| Compound | Space group | Case | lab value | Theory | Remark | Result |
|---|---|---|---|---|---|---|
| Pt2SiGe | Pmc2_1 | ε_biax = +1% in the (001) plane, all other strains zero | - | PBE | - | density of states within about 0.2 eV of the Fermi level 0.255 states/eV per atom; energy relative to the unstrained cell 3.134 meV/atom; mean in-plane stress, positive in tension 3.204 GPa |
| MnFeCoSi | F-43m | - | saturation moment per atom 0.925 μB (quaternary Heusler, Y-type (LiMgPdSn)) | LDA | - | net moment 0.90 μB/atom |
| Ge5Sn7 | P3m1 | - | - | MACE-MPA-0 (machine-learned potential) | - | energy of formation 0.05 eV/atom |
| In2AlAs3 | P-3m1 | - | - | vdW-DF-cx | without LO-TO splitting | top optical phonon 214 cm-1 |
| GeSe | - | sheet | - | vdW-DF-C09 | - | ionization energy 4.63 eV |
| HfVO4 | Pc | ε_biax = +2% in the (001) plane, all other strains zero | - | PET-OMat-S (machine-learned potential) | - | energy relative to the unstrained cell 12.49 meV/atom; mean in-plane stress, positive in tension 8.778 GPa |
| GeBi2Te4 | - | 2D form | - | HSE06@PBE | doubtful | electron affinity 4.53 eV |
| layered hexagonal AlN | P63/mmc | +1.2% uniaxial strain along [0001] | - | PBE | doubtful | lowest optical phonon at the zone centre (negative if imaginary) 79.55 cm⁻¹ |
| Zr3WRu2Si3 | Amm2 | +1% biaxial strain parallel to (100) | - | PBE | - | density of states within about 0.2 eV of the Fermi level 0.373 states/eV per atom; energy relative to the unstrained cell 2.878 meV/atom; mean in-plane stress, positive in tension 2.905 GPa |
| manganese diboride | P6/mmm | ε_biax = +1.6% in the (0001) plane, all other strains zero | unstrained MnB2 (P6/mmm): saturation moment per atom 0.19 μB (per Mn atom, corrected for Mn3B4 impurity) | r2SCAN | - | net moment 0.00 μB/atom |
| Ge3Sn | P-4m2 | - | - | WC | - | theoretical band gap 0.00 eV |
| Al4As3Sb | Pmm2 | - | - | PBE | doubtful | mean electronic relative permittivity 10.49 |
| Pd3AuCu4 | Pmm2 | uniaxial [001] strain of -2% | - | PBE | doubtful: the k-mesh, or the interpolation on it, may be too coarse | density of states within about 0.2 eV of the Fermi level 0.418 states/eV per atom |
| BiSbSeTe2 | Cm | - | - | HSE06 | doubtful: the step to a band edge, which was taken from another method's bands, may not hold here | theoretical smallest direct gap 0.426 eV |
| Pt2Pd2GeSi3 | Pm | - | - | r2SCAN | - | lattice constant a 5.632 Å; lattice constant b 3.580 Å; lattice constant c 6.075 Å; density 10.30 g/cm³; mean distance to the nearest neighbour 2.438 Å; β of the conventional cell 90.09 ° |
| InAgO | Pma2 | - | - | rev-vdW-DF2 | - | lattice constant a 6.897 Å; lattice constant b 4.018 Å; lattice constant c 8.273 Å; density 6.915 g/cm³; mean distance to the nearest neighbour 2.150 Å; shortest distance from In to its first shell of neighbours 2.164 Å |
| aluminum arsenide | - | uniaxial [111] strain of +1.5% | unstrained AlAs (F-43m): volume 22.67 Å³/atom (diffraction) | GFN1-xTB (tight binding) | - | volume 21.9 Å³/atom |
| Hf2SnSiO8 | I-4m2 | -2% biaxial strain in the (100) plane | - | PBE | - | lattice constant c 6.289 Å; density 7.372 g/cm³; mean distance to the nearest neighbour 1.831 Å; shortest distance from Hf to its first shell of neighbours 2.033 Å; longest distance from Hf to its first shell of neighbours 2.227 Å; strain normal to the (100) plane 1.453 % |
| FeCo7 | Cmm2 | - | - | PBE | - | density of states within about 0.2 eV of the Fermi level 0.882 states/eV per atom; spin polarisation near the Fermi level -65.36 %; largest spin moment on one atom 2.551 μB |
| Ti2Ru4PtAl3 | R3m | uniaxial [0001] strain of -1.5% | - | PBE | - | volume 14.0 Å³/atom |
| MgHgBr4 | - | 2D form | - | LDA | - | electron affinity 4.92 eV |
| Zr3Ge3N8 | R3 | +1% biaxial strain in the (0001) plane | - | PBEsol | - | theoretical band gap 2.12 eV |
| BePbAs2 | R3m | uniaxial [11-20] strain of -3.6% | - | PW91 | - | theoretical band gap 0.00 eV |
| SrPbTi2O6 | I-42m | -0.5% biaxial strain parallel to (001) | - | PBEsol | - | lattice constant a 5.490 Å; lattice constant c 7.872 Å; density 6.810 g/cm³; mean distance to the nearest neighbour 2.091 Å; shortest distance from Sr to its first shell of neighbours 2.634 Å; longest distance from Sr to its first shell of neighbours 2.901 Å |